Computed values

HSE06 run on Ga2V8C3N3 (P-3m1, no. 164) finished: ΔEf = -0.8 eV per atom
LDA run on Rb2Po3 (Cc), neutral Rb vacancy (site 1 of 2), 30-atom cell, Rb-rich (remark: doubtful: it includes the strain energy of another functional's geometry) finished: formation energy = 2.6 eV
LDA run on hexagonal GaYO3 (P63cm, no. 185), Zn_Ga, 1 of 6 replaced finished: M_tot per cell = 1 μ_B, maximum site-projected spin moment = 0.179 μ_B
AM05 run on AlGa3Ag4Ba2 (C222, no. 21), neutral V_Ag (site 1 of 3), 30 atoms/cell finished: density of electronic states g(E) within roughly 0.4 eV on either side of the Fermi level = 0.592 states/eV per atom
GGA-PBEsol run on Ta3AsP2 (P-6m2) finished: ΔEf = -0.9 eV per atom
PET-OMat-S (machine-learned potential) run on Al3IrRu2Sc3 (P-62m, no. 189) finished: incompressibility = 127 GPa
OFR2 run on Rh2CoAl3 (P4/mmm), neutral Al vacancy (14-fold site), 24-atom cell, from the pure elements (remark: doubtful: it includes the strain energy of another functional's geometry) finished: formation energy = 3.1 eV
HSE06 run on LaSi2TaO8 (I-4, no. 82) finished: calculated max. energy gap near EF = 4.708 eV, calculated E_LUMO − E_HOMO = 4.708 eV
SevenNet-0 (machine-learned potential) run on Cu4Al3GaTe8 (C2) finished: polycrystalline transverse sound velocity = 1.814 km/s, θD^el = 199.9 K
HSE06 run on Th3P4-type Th3As4, Bi_As, doped with 12.5% bismuth finished: calculated max. energy gap near EF = 0.416 eV, calculated E_LUMO − E_HOMO = 0.416 eV [experiment: undoped Th3As4 (I-43d): band gap = 0.43 eV (experimental value quoted from the Gmelin handbook)]
r²SCAN run on Al12Ni(001) surface (Im-3, no. 204), 3.7 Å thick finished: vacuum work function = 4.0 eV
GGA-PBEsol run on Cd8O5SeTe2 (Pmm2, no. 25) finished: ΔEf = -0.7 eV per atom
r²SCAN run on tribarium silicate (I4/mcm, no. 140), Rh_Si, 1 of 4 replaced finished: M_tot per cell = 1 μ_B, maximum site-projected spin moment = 0.474 μ_B
HSE06 run on NiMoNb2 (P4/mmm, no. 123), Ti_Nb, 1 of 16 replaced finished: density of electronic states g(E) within roughly 0.4 eV on either side of the Fermi level = 0.580 states/eV per atom
GGA-PBEsol run on Cr5V3 (Cmmm, no. 65), Nb_V (site 1 of 2), 1 of 12 replaced finished: substitution energy E_sub = 0.7 eV
MACE-MPA-0 (machine-learned potential) run on Al2AgCuSTe3 (P1, no. 1) finished: incompressibility = 48 GPa